When rhombohedral AlLaO3 (-4.5% biaxial strain parallel to (0001)) is calculated with r²SCAN, the cell volume per atom is 10 A^3/atom. In experiments on unstrained AlLaO3 (R-3c), the volume is 11.05 Å³/atom (diffraction).
We ran GFN1-xTB (tight binding) on rhombohedral MoS2 (uniaxial strain ∥ [11-20]: +1.5%) (remark: doubtful: it relaxed to a cell whose proportions differ from the given one's by over 8%) and found that its cell volume per atom is 18 A^3/atom. As measured, unstrained MoS2 (R3m) has a volume of 17.73 Å³/atom (diffraction).
We ran MS1 on CaBaLi2P2 (P-3m1) and found that its cell volume per atom is 22 A^3/atom.
We ran MS2 on VGe2 (I4/mmm) and found that its cell volume per atom is 14 A^3/atom.
We ran r²SCAN on spinel WNa2O4 and found that its cell volume per atom is 13 A^3/atom. Measurements on it find a volume of 13.59 Å³/atom (298 K, diffraction).
We ran HSE06 on AgLiAu6 (Cmmm) and found that its cell volume per atom is 17 A^3/atom.
We ran r²SCAN on SnSb2O6 (C2/c) and found that its cell volume per atom is 13 A^3/atom.
We ran r²SCAN on K3P (P63/mmc) (+1.2% biaxial strain in the (0001) plane) and found that its cell volume per atom is 36 A^3/atom.
We ran LDA on Al3InSb4 (P3m1) and found that its cell volume per atom is 30 A^3/atom.
We ran PBEsol on Hg2Cd2Se3S (C2) and found that its cell volume per atom is 28 A^3/atom.
We ran PBEsol on K2Na2Cu4TeSe3 (Cm) and found that its cell volume per atom is 23 A^3/atom.
When Al2Mg2Te4Se (P-3m1) (uniaxial strain ∥ [1-100]: -0.5%) is calculated with PET-OMAD-S+D3(BJ) (machine-learned potential), the cell volume per atom is 27 A^3/atom.
We ran HSE06 on delafossite CoPdO2 (uniaxial strain ∥ [1-100]: -0.75%) and found that its cell volume per atom is 10 A^3/atom.
We ran PET-OMAD-S (machine-learned potential) on Al2LaCaSi2 (C2/m) and found that its cell volume per atom is 22 A^3/atom.
When LaTe2 (C2/m) (uniaxial strain ∥ [100]: +0.75%) is calculated with MACE-MPA-0 (machine-learned potential), the cell volume per atom is 37 A^3/atom. When unstrained LaTe2 (P4/nmm) is measured, the volume is 31.74 Å³/atom (diffraction).
We ran r²SCAN on Tl2ZnMgF6 (Fm-3m) and found that its cell volume per atom is 14 A^3/atom.